First-principles data

CrFeCl4 [Cm, No. 8], on the lattice of CrFeBr4
functional: rev-vdW-DF2
mean distance to the nearest neighbour: 2.464 Å
mean distance from the Cl site to its first shell of neighbours: 2.487 Å

TaNbP2 [Pmm2, No. 25], +1.6% uniaxial strain along [010]
functional: DFT (PBE)
density of states within about 0.2 eV of the Fermi level: 0.165 states/eV per atom
energy relative to the unstrained cell: 3.705 meV/atom
uniaxial stress, positive in tension: 4.570 GPa

InAlBi2 [R3m, No. 160], on the lattice of InAlSb2
functional: PET-MAD-S 1.6 (machine-learned potential)
elastic constant C44: 17.69 GPa
Poisson's ratio (Hill average): 0.349
longitudinal speed of sound in a polycrystal: 3.444 km/s
transverse speed of sound in a polycrystal: 1.659 km/s
elastic Debye temperature: 174.6 K

Sn2SSe3 [P-3m1], -0.5% biaxial strain in the (0001) plane
functional: PBE+D3
calculated band gap: 0.6 eV

BaMnAsCl [Cm, No. 8], +1.2% biaxial strain in the (001) plane
functional: rev-vdW-DF2
longest distance from As to its first shell of neighbours: 2.634 Å
strain normal to the (001) plane: -0.999 %

barium titanium oxide (BaTiO3) [Pm-3m, No. 221], on the lattice of PbTiO3
functional: LDA (VWN)
remark: doubtful
hole mass (harmonic mean over directions): 1.123 m_e

GaAl3N4 [P-43m, No. 215]
functional: DFT (PBEsol)
lattice constant a: 4.409 Å
density: 4.004 g/cm³
mean distance to the nearest neighbour: 1.903 Å
shortest distance from Ga to its first shell of neighbours: 1.950 Å
longest distance from Ga to its first shell of neighbours: 1.950 Å

ZnCdGaSc3O8 [R3m, No. 160]
functional: DFT (PBEsol)
mean electron effective mass: 0.32 m_e

BaFCl [P4/nmm, No. 129], -0.5% biaxial strain in the (100) plane
functional: DFT (PBEsol)
volume: 22 Å³/atom
measured: unstrained BaFCl (P4/nmm): volume = 23.56 Å³/atom (diffraction)

bismuth triselenide (Bi2Se3), two-dimensional (2D) nanosheet
functional: HSE06@PBE
calculated band gap: 1.4 eV

Y4MgZnS8 [F-43m, No. 216], +1.5% uniaxial strain along [111], other dimensions held
functional: DFT (r2SCAN)
calculated smallest direct gap: 1.600 eV

Sb2SeTe2, two-dimensional (2D) nanosheet, +4.8% biaxial strain in its plane
functional: DFT (PBE)
calculated band gap: 0.2 eV

Zn2STe [R3m, No. 160], +0.8% biaxial strain in the (0001) plane
functional: PET-OMAD-S (machine-learned potential)
volume: 24 Å³/atom

Pb3Cr2O6 [R-3c, No. 167]
functional: DFT (r2SCAN)
largest spin moment on one atom: 2.830 μB

Hf2ZrCN2 [I4/mmm, No. 139]
functional: MACE-MPA-0 (machine-learned potential)
volume: 12 Å³/atom

Hf2WTiO8 [C2/m, No. 12], -0.8% biaxial strain in the (010) plane
functional: PET-MAD-S 1.6 (machine-learned potential)
volume: 12 Å³/atom

Al2AsSb [P-4m2, No. 115], -1% biaxial strain in the (001) plane
functional: DFT (PBE)
lowest optical phonon at the zone centre (negative if imaginary): 77.05 cm⁻¹

Co3SSe2 [P4/nmm, No. 129]
functional: rev-vdW-DF2
volume: 17 Å³/atom

SnGe [P6_3mc, No. 186]
functional: PET-OMat-S (machine-learned potential)
formation energy: 0.0 eV/atom

NiAs-type iron monotelluride, -0.5% uniaxial strain along [0001]
functional: DFT (LDA)
density of states within about 0.2 eV of the Fermi level: 0.988 states/eV per atom
mean Fermi velocity: 2.798 10⁵ m/s
spin polarisation near the Fermi level: -37.51 %
largest spin moment on one atom: 2.029 μB
measured: unstrained FeTe (P4/nmm): ordered moment = 2.3 μB (for Fe, approximate)

TaWC2 [P3m1], -1.2% uniaxial strain along [1-100]
functional: DFT (PBE)
lattice constant a: 3.282 Å
lattice constant c: 5.745 Å
density: 11.97 g/cm³
mean distance to the nearest neighbour: 2.039 Å
shortest distance from C to its first shell of neighbours: 2.007 Å
longest distance from C to its first shell of neighbours: 2.088 Å

HfRuSe4 [P4/mmm]
functional: DFT (PBE)
volume: 21 Å³/atom

Ni3Cu3Sn2 [Amm2, No. 38], +1.2% biaxial strain in the (100) plane
functional: DFT (PBE)
lattice constant a: 4.263 Å
lattice constant b: 5.515 Å
lattice constant c: 9.471 Å
density: 9.012 g/cm³
mean distance to the nearest neighbour: 2.592 Å
shortest distance from Ni to its first shell of neighbours: 2.594 Å

cubic zirconium oxide, at 2.5 GPa
functional: DFT (PBE)
lattice constant a: 5.101 Å
density: 6.168 g/cm³
mean distance to the nearest neighbour: 2.209 Å
shortest distance from O to its first shell of neighbours: 2.209 Å
longest distance from O to its first shell of neighbours: 2.209 Å
change in volume: -1.031 %
measured: ZrO2 (Fm-3m) at ambient pressure: a = 5.143 Å (diffraction); ZrO2 (cubic, Fm-3m) at ambient pressure: density = 6.09 g/cm³ (approximate)

CoPdSi2 [P2_1, No. 4], +1.6% biaxial strain in the (001) plane, other dimensions held
functional: DFT (PBE)
calculated band gap: 0.0 eV

TaSbO5 [Pmc2_1, No. 26]
functional: DFT (r2SCAN)
volume: 14 Å³/atom

LiCoGaF6 [P321, No. 150]
functional: DFT (r2SCAN)
net magnetic moment: 0.3 μB/atom

Cd2HgS3 [P3m1, No. 156], +1% biaxial strain in the (0001) plane
functional: Stillinger-Weber (force field)
volume: 25 Å³/atom

Y2HfSiO7 [Cm], +1% uniaxial strain along [001], other dimensions held
functional: DFT (LDA)
remark: doubtful
hole mass (harmonic mean over directions): 1.605 m_e

In3B4N7 [Cm], at 2 GPa
functional: r2SCAN+rVV10
lattice constant a: 7.780 Å
lattice constant b: 6.147 Å
lattice constant c: 7.744 Å
density: 5.006 g/cm³
mean distance to the nearest neighbour: 1.570 Å

Nb2CN [R-3m, No. 166]
functional: DFT (PBE)
density of states within about 0.2 eV of the Fermi level: 0.314 states/eV per atom
mean Fermi velocity: 7.241 10⁵ m/s

InYTeSe [Ima2, No. 46]
functional: DFT (LDA)
calculated smallest direct gap: 0.641 eV